When Al2SbAs [P-4m2] is calculated with RPBE, the mean atomic volume is 27.3 Å3/atom. We ran r2SCAN meta-GGA on NaCl-type indium arsenide and found that its mean atomic volume is 23.0 Å3/atom. In the lab, InAs (F-43m) shows a volume of 27.79 Å³/atom (diffraction). We ran revPBE on the magnesium vanadium oxide Mg3VO4 [Pm-3m] and found that its mean atomic volume is 9.9 Å3/atom. We ran MACE-MPA-0 (machine-learned potential) on perovskite SrTaNO2 and found that its mean atomic volume is 13.4 Å3/atom.